Compound	Symmetry	System	Functional	Remark	Result	lab value
Au5Ag2	C2/c	(001) surface, 11.2 Å film	TM	-	electronic density of states near the Fermi level (within about 0.2 eV) 0.289 states/eV per atom	-
RbCuFCl2	I4/mcm	-	DFT (LDA)	-	electronic density of states near the Fermi level (within about 0.2 eV) 0.203 states/eV per atom	-
YbNiGa intermetallic	Pnma	(001)-oriented surface, 14.7 Å film	DFT-r2SCAN	doubtful	electronic density of states near the Fermi level (within about 0.2 eV) 1.594 states/eV per atom	-
MgHoSn intermetallic	I4/mmm	-	DFT-r2SCAN	-	electronic density of states near the Fermi level (within about 0.2 eV) 1.388 states/eV per atom; spin polarization near EF -77.18 %; highest spin moment of any atom 3.920 μB	ordered moment 9.86 μB (for Ho, 2 K, neutron powder diffraction)
TiMo2SiC4	P3m1	-	DFT-PBEsol	-	electronic density of states near the Fermi level (within about 0.2 eV) 0.260 states/eV per atom; Hill-averaged shear modulus GH 56.05 GPa; Young's modulus (Voigt–Reuss–Hill average) 154.4 GPa; C11 300.6 GPa; C12 189.3 GPa; C13 175.4 GPa	-
iron silicide (FeSi2)	Fm-3m	-	DFT-r2SCAN	-	electronic density of states near the Fermi level (within about 0.2 eV) 0.838 states/eV per atom; average band velocity magnitude at EF 4.331 10⁵ m/s	-
WTiSi2C4	P3m1	(11-20) surface, 4.7 Å film	N12	-	electronic density of states near the Fermi level (within about 0.2 eV) 0.186 states/eV per atom	-
barium cobalt oxide (BaCoO3)	Cmcm	(100)-oriented surface, 8.5 Å film	DFT-PBEsol	-	electronic density of states near the Fermi level (within about 0.2 eV) 0.653 states/eV per atom; spin polarization near EF -45.18 %; highest spin moment of any atom 1.643 μB	-